monoclinic Ge₅HfN₈ (Pm, no. 6)
functional: PBE
polycrystalline shear modulus in the Voigt-Reuss-Hill approximation: 53.91 GPa
Young's modulus (Voigt–Reuss–Hill average): 144.6 GPa

wurtzite ZnS
functional: LDA
calculated energy band gap: 2.2 eV
measured: band gap 3.91 eV (2H, 2 K, gap at Gamma)

tetragonal Sr₂RhO₄ (I4/mmm, no. 139), at 3 gigapascals
functional: PBE
atomic volume: 14 A^3/atom

fluorite-type CoSi2 (Fm-3m), at 1.5 GPa
functional: LAK
atomic volume: 13 A^3/atom
measured: CoSi2 (Fm-3m) at ambient pressure: volume 12.87 Å³/atom (diffraction)

orthorhombic CoAg (Cmmm, no. 65)
functional: PBEsol
net spin moment: 0.8 μ_B/atom

cubic Ni₃Ge₃Si₄ (Im3̄m, no. 229)
functional: PBE
unit-cell edge length a: 8.318 Å

hexagonal BaHfNi₄Al₆ (P6/mmm, no. 191)
functional: MACE-MPA-0 (machine-learned potential)
atomic volume: 16 A^3/atom

monoclinic TaNbP₂O₁₀ (Pm, no. 6)
functional: PBEsol
directionally averaged hole effective mass (harmonic mean): 3.313 m₀

CoNiAl2 (Pmm2), +1% uniaxial strain along [001]
functional: PBE
longest Al–X distance (X = first-shell neighbor): 2.794 Å
average lateral strain: -0.297 %

tetragonal ordered MgS₀.₅Se₀.₅ (P4̄m2, no. 115), (001) plane strained biaxially by +1.2%
functional: PBE
relative change in the (001) interplanar spacing: -1.702 %

cubic BaZrO₃, (110) plane strained biaxially by -1%
functional: PBE
atomic volume: 15 A^3/atom
measured: unstrained BaZrO3 (Pm-3m): volume 14.73 Å³/atom (diffraction)

GeC, sheet, +1.6% uniaxial strain along a shortest lattice vector
functional: PET-MAD-S 1.6 (machine-learned potential)
lowest optical phonon frequency at Γ (imaginary shown as negative): 271.6 cm^-1

LiRuGa2 (Fm-3m)
functional: r2SCAN
mean density of states in a window of roughly ±0.2 eV centred on EF: 0.407 states/eV per atom
average electron speed at the Fermi level: 7.250 10⁵ m/s

trigonal TiMo₂SiC₄ (P3m1, no. 156), P3m1 configuration, 20% heteroatomic pairs
functional: r2SCAN
mean density of states in a window of roughly ±0.4 eV centred on EF: 0.255 states/eV per atom

cubic ordered Sn₀.₅Ge₀.₅ (F4̄3m, no. 216)
functional: PET-OMAD-S (machine-learned potential)
polycrystalline shear modulus in the Voigt-Reuss-Hill approximation: 25.38 GPa
Young's modulus (Voigt–Reuss–Hill average): 64.97 GPa
elastic modulus C11: 72.35 GPa
elastic modulus C12: 37.69 GPa
elastic modulus C44: 32.77 GPa

NbZr2Mo3N6 (P3m1)
functional: PBE
unit-cell edge length a: 3.205 Å
c: 14.86 Å
calculated density: 8.130 g/cm^3
average nearest-neighbour interatomic distance: 2.179 Å

rock-salt TaC, at 10 gigapascals
functional: PET-OMAD-S (machine-learned potential)
remark: without LO-TO splitting
highest Γ-point phonon frequency: 596 cm^-1

tetragonal LaIrGe₃ (I4mm, no. 107), at 6 gigapascals
functional: PBE
remark: without LO-TO splitting
highest Γ-point phonon frequency: 267 cm^-1

triclinic K₂Fe₂Sn₂O₇ (P1̄, no. 2)
functional: r2SCAN
largest atomic spin magnetic moment: 3.950 Bohr magnetons

hexagonal ZrSiC₂ (P6₃mc, no. 186)
functional: PBE
atomic volume: 13 A^3/atom

CuAu-ordered In₀.₅Ga₀.₅P, (001) plane strained biaxially by +1.5%
functional: HSE06@PBE
calculated min. direct gap: 1.401 eV
measured: unstrained In0.5Ga0.5P (alloy, F-43m): band gap 1.9 eV (295 K)

monoclinic ordered W₀.₇₅Mo₀.₂₅O₃ (Cm, no. 8), ε_[100] = -1.2%, uniaxial
functional: r2SCAN
atomic volume: 14 A^3/atom

rhombohedral LiAu₃O₂ (R3̄m, no. 166)
functional: SevenNet-l3i5 (machine-learned potential)
lowest optical phonon frequency at Γ (imaginary shown as negative): -105.7 cm^-1

LaB5C (P4mm)
functional: PBEsol
atomic volume: 10 A^3/atom